Crystal & Space group & System & Method & Result & experiment \\
\hline
Pb$_{5}$SnTe$_{6}$ & P-3m1 & - & vdW-DF-cx & average volume per atom 33.4 Å^3/atom & - \\
TlGdTi$_{2}$O$_{6}$ & Pmc2$_{1}$ & (100) surface & r2SCAN & ionization energy 4.63 eV & - \\
CuAuInGaTe$_{4}$ & I-4 & - & HSE06 & formation enthalpy -0.38 eV atom⁻¹ & - \\
ordered AlSb$_{0.75}$As$_{0.25}$ & P-43m & - & r²SCAN+rVV10 & bulk modulus K 61 GPa & - \\
NaSn4As3 & R-3m & - & r2SCAN & rigidity modulus 24 GPa; E-modulus 59 GPa & - \\
B2 HfCo & Pm-3m & - & r²SCAN+rVV10 & largest local moment 1.42 Bohr magnetons; saturation magnetization 0.36 T; absolute spin polarisation at the Fermi level 63 %; E(lowest non-FM order) − E(FM) 34 meV per magnetic atom & - \\
LiMo3N4 & Pbcm & - & r2SCAN & bulk modulus K 280 GPa & - \\
SrMoO$_{4}$ & P2$_{1}$/c & - & r²SCAN+U & average volume per atom 13.4 Å^3/atom & SrMoO4 (I41/a): volume = 14.55 Å³/atom (diffraction) \\
KBaTiNbO$_{6}$ & Pm & - & r2SCAN & formation enthalpy -3.09 eV atom⁻¹ & - \\
NaInSb2 & P21 & - & r²SCAN+rVV10 & formation enthalpy -0.27 eV atom⁻¹ & - \\
FePdP6 & C2/m & - & r2SCAN & bulk modulus K 147 GPa & - \\
Sc$_{2}$Tc$_{3}$Ru & P6$_{3}$/mmc & (11-22) surface & r2SCAN & surface formation energy 2.40 J/m² & - \\
V$_{3}$O$_{7}$ & C2/c & - & r²SCAN+U & formation enthalpy -2.35 eV atom⁻¹ & formation enthalpy = -2327.9 kJ/mol (298 K) \\
Sc3ZnO & Pm-3m & - & PBEsol & bulk modulus K 110 GPa & - \\
RuAlB & Cmcm & - & r2SCAN & average volume per atom 11.0 Å^3/atom & - \\
Sn$_{18}$Ge$_{5}$ & I-43m & - & r2SCAN & theoretical electronic band gap 0.17 eV & - \\
Ba$_{8}$AgP$_{5}$ & P1 & - & r²SCAN+rVV10 & average volume per atom 33.5 Å^3/atom & - \\
La$_{4}$Se$_{4}$I & I4/m & - & r2SCAN & formation enthalpy -2.13 eV atom⁻¹ & - \\
CuZn$_{2}$ & P2$_{1}$/m & - & r²SCAN+rVV10 & ρ 8.46 g cm⁻³; cohesive energy E$_{c}$ 2.59 eV atom⁻¹; Fermi-level density of states 0.237 per eV per atom & CuZn2 (danbaite, cubic): density = 7.36 g/cm³ (calculated from cell, X-ray) \\
Zr5Ge3 & P63/mcm & - & anisotropic Eliashberg theory in r²SCAN & T$_{c}$ (anisotropic Eliashberg, r2SCAN) 0.0 K & - \\
Sr$_{2}$CaAs$_{2}$ & I-42d & - & r²SCAN+rVV10 & ρ 4.01 g cm⁻³; energy relative to the most stable decomposition products 44 meV/atom; cohesive energy E$_{c}$ 3.78 eV atom⁻¹ & - \\
TaWSi$_{4}$ & P4/mmm & - & Meep, on r²SCAN+rVV10 & WGP ER (λ = 365 nm) 60.2 dB; TM transmittance of the wire-grid polarizer at 365 nm 58 % & - \\
LaSi$_{3}$O$_{2}$ & P-3m1 & - & r²SCAN with the gap of HSE06, with independent particles & optical constant k of the film at 365 nm 0.87; optical constant n of the film at a wavelength of 365 nm 3.93 & - \\
Ta$_{2}$CAs$_{2}$ & R-3m & - & Meep, on r²SCAN & WGP ER (λ = 193 nm) 21.2 dB; TM transmittance of the wire-grid polarizer at 193 nm 32 % & - \\